DFT results

[r2SCAN] HfZr4MoN6 (P3m1): phonon-limited basal-plane resistivity at 300 K = 130.7 μΩ·cm, phonon-limited electrical resistivity ρc at 300 K = 140.4 μΩ·cm, EPC constant λ = 0.924, electron mean free path at 300 K = 3.577 nm
[HSE06] triclinic MgHgSn2As3P (#1): calculated E_gap = 0.7 eV
[PET-OMat-S (machine-learned potential)] cubic Mn2FeGa, -3% biaxial strain in the (001) plane, other dimensions held (remark: without LO-TO splitting): top zone-centre optical mode = 294 1/cm
[r2SCAN] Zr6Al3CN2 (C2/m): lowest Γ-point phonon frequency excluding acoustic modes (imaginary reported as negative) = 114.3 1/cm
[PBEsol+DMFT] MnAu4 (I4/m): largest long-lived d-shell local moment in the paramagnetic state = 3.942 Bohr magnetons, maximum instantaneous local moment of a d shell = 4.023 Bohr magnetons
[r2SCAN] orthorhombic HfTaAl2 (#65), on the lattice of TiTaAl2: nearest-neighbor distance averaged over all atoms = 2.813 Å, mean distance d_avg of the 12 nearest atoms from the Hf site = 2.845 Å
[r2SCAN] rhombohedral InAl3N4 (#160), +3.6% biaxial strain in the (0001) plane: volume = 12 A^3/atom
[mBJ] rhombohedral InGaN2 (#160): calculated E_gap = 1.2 eV [lab value: In0.5Ga0.5N (alloy, wurtzite, P63mc): band gap 1.75 eV (film, 295 K, optical absorption)]
[PBEsol] BaCaZnTe3 (Cmcm), +2.25% shear strain between [001] and [100]: lowest Γ-point phonon frequency excluding acoustic modes (imaginary reported as negative) = 25.57 1/cm, direction-averaged optical dielectric constant = 7.662, mean long-wavelength refractive index = 2.768
[PET-OMAD-S (machine-learned potential)] orthorhombic TaZr2CN2 (#44): lowest Γ-point phonon frequency excluding acoustic modes (imaginary reported as negative) = 138.4 1/cm
[PBEsol] monoclinic CaZrGeO5 (#15) (remark: without LO-TO splitting): top zone-centre optical mode = 838 1/cm
[HSE06] tetragonal PdNi2Al (#123), -1% uniaxial strain along [001]: lowest Γ-point phonon frequency excluding acoustic modes (imaginary reported as negative) = 155.8 1/cm
[r2SCAN+D3(BJ)-ATM] monoclinic TaAu5 (#12), -1.5% biaxial strain in the (001) plane: near-Fermi-level density of states (DOS, window half-width ≈ 0.2 eV) = 0.415 states/eV per atom, mean in-plane stress (negative in compression) = -2.472 GPa
[SCAN0] tetragonal ZrPbO4 (#119): calculated E_gap = 3.6 eV
[PBEsol] hexagonal Na3P (P63/mmc) (remark: without LO-TO splitting): top zone-centre optical mode = 237 1/cm
[PBEsol] hexagonal RbVI3 (#194), on the lattice of CsVI3: highest spin magnetic moment among all atomic sites = 2.703 Bohr magnetons [lab value: unstrained RbVI3 (P63/mmc): ordered moment 1.4 μB (for V, extrapolated to 0 K)]
[PBEsol] InY2Ag (P4/mmm): near-Fermi-level density of states (DOS, window half-width ≈ 0.2 eV) = 0.795 states/eV per atom, average electron speed at the Fermi level = 3.200 10⁵ m/s, G_Hill = 31.74 GPa, Hill-averaged Young's modulus = 82.72 GPa, C11 = 96.27 GPa, C12 = 49.92 GPa
[PBEsol] SrCdS2O8 (P-3m1): G_Hill = 21.18 GPa, Hill-averaged Young's modulus = 57.61 GPa, C11 = 113.5 GPa, C12 = 59.49 GPa, C13 = 45.81 GPa
[PET-OMAD-S (machine-learned potential)] trigonal Sr3Cu2Mg2P4 (#164): B0 = 61 GPa
[LDA] monoclinic VNb5N3 (#8) (remark: doubtful: it includes the strain energy of another functional's geometry): ΔHf = -1.2 eV per atom
[r2SCAN] trigonal Zr6N2O (#162): calculated E_gap = 0.0 eV
[HSE06] tetragonal YAu2Si2 (#139): near-Fermi-level density of states (DOS, window half-width ≈ 0.2 eV) = 0.194 states/eV per atom
[r2SCAN] In2S3 (R-3c) (remark: without LO-TO splitting): top zone-centre optical mode = 341 1/cm [lab value: In2S3 (tetragonal defect spinel, I41/amd): highest zone-centre phonon 367 cm⁻¹ (Raman scattering)]
[r2SCAN] tetragonal SiO2 (#82): ΔHf = -3.0 eV per atom [lab value: SiO2 (alpha quartz, P3121): formation enthalpy -910.94 kJ/mol, or -3.1471 eV/atom]
[r2SCAN50] tetragonal Ba3In2O6 (#139): calculated minimum direct band gap = 5.774 eV
[HSE06] orthorhombic LiMg2Ir3Ni3Ga3 (#44): calculated E_gap = 0.0 eV
[PBEsol] tetragonal NaBaSF (#129), +3.6% uniaxial strain along [001]: volume = 22 A^3/atom
[LDA] monoclinic SrPb2O2F2 (#12): electron effective mass = 0.84 mₑ
[PBEsol] CaAc2O4 (I4/mmm): electron effective mass = 0.52 mₑ
[MN15] CaBi2HfO6 (R3), -2.4% biaxial strain in the (0001) plane: calculated E_gap = 5.9 eV
[PBEsol] orthorhombic BeMg4Se3Te2 (#44): calculated minimum direct band gap = 1.844 eV
[TASK] tetragonal BeCdGe2P4 (#82) (remark: doubtful): electron effective mass = 0.28 mₑ